BP (P-6m2) by TM => E_f 0.81 eV/atom; vs measured: BP (F-43m): formation enthalpy = -115 kJ/mol (give or take 0.024, from β-rhombohedral boron and white phosphorus, at 298 K, by fluorine combustion calorimetry)
Sr2AuSi (Amm2, #38) by vdW-DF3-opt1 => mean density of states in a window of roughly ±0.2 eV centred on EF 0.567 states/eV per atom, mean Fermi velocity ⟨vF⟩ 3.558 10⁵ m/s
wolframite-type ScTaO4, -2% uniaxial strain along [100] by GGA-PBEsol => V/N 11.5 A^3/atom
Ba3Al2MoO9 (P-3m1, #164), at 6 GPa by HSE06 hybrid DFT => unit-cell edge length a 5.502 Å, unit-cell parameter c 6.762 Å, ρ_calc 6.612 g/cc, mean nearest-neighbour distance 2.057 Å, min. O–1NN distance 1.860 Å, longest O–X distance (X = first-shell neighbor) 2.080 Å